First-principles data

We ran r²SCAN+rVV10 on Pd4Se3S5 (P3m1) (remark: doubtful: it includes the strain energy of another functional's geometry) and found that its enthalpy of formation is -0.3 eV atom⁻¹.
Measurements on LaAl3 (P63/mmc) find a formation enthalpy of -176 kJ/mol (powder, direct calorimetry). We ran PET-OMat-S (machine-learned potential) on rhombohedral lanthanum trialuminide (LaAl3) (R-3m) and found that its enthalpy of formation is -0.4 eV atom⁻¹.
When hexagonal HfTiOS (P6_3mc) is calculated with MACE-MPA-0 (machine-learned potential) (remark: doubtful: it relaxed to a cell whose proportions differ from the given one's by over 8%), the enthalpy of formation is -1.9 eV atom⁻¹.
We ran DFT-r2SCAN on tetragonal Ca3Zn2Ga (P4/mmm) and found that its enthalpy of formation is -0.3 eV atom⁻¹.